Task: estimate the DFT-LDA result for In3Mg (No. 221) (remark: doubtful).
Answer: mean magnitude of the group velocity on the Fermi surface 12.96 10⁵ m/s

Task: estimate the PBEsol+DMFT result for L10 FePt (No. 123) (at 8 gigapascals).
Answer: maximum long-time d-shell magnetic moment in the paramagnetic phase 2.415 μ_B and largest instantaneous d-shell moment m_inst 2.709 μ_B

Q: What does MACE-MPA-0 (machine-learned potential) give for beta-Li3O4Ta?
A: The atomic volume is 9.7 A^3/atom.
In experiments on it, the volume is 9.43 Å³/atom (293 K, diffraction).

Q: What does r2SCAN meta-GGA give for Co3Ni3PdPt (No. 69)?
A: The magnetization M is 1.12 μB/atom.

Q: What does MS-B86bl give for Ca3SiO (Imma) (+2% uniaxial strain along [100], other dimensions held)?
A: The energy relative to the unstrained structure is 3.236 meV atom⁻¹ and the uniaxial stress σ (positive in tension) is 2.400 GPa.

Task: estimate the r2SCAN meta-GGA result for Hf3PtS4Te4 (No. 160) (fixed Re3PtS4Te4 cell).
Answer: density of states within about 0.4 eV of the Fermi energy 0.192 states/eV per atom

Task: estimate the r2SCAN meta-GGA result for CdGaSbS (R3m) (+3% biaxial strain in the (11-20) plane).
Answer: relative change in the (11-20) interplanar spacing -1.824 %

Task: estimate the PET-OMat-S (machine-learned potential) result for PtCo3 (Pm-3m) (on the lattice of PtCu3) (remark: without LO-TO splitting).
Answer: highest Γ-point phonon frequency 185 1/cm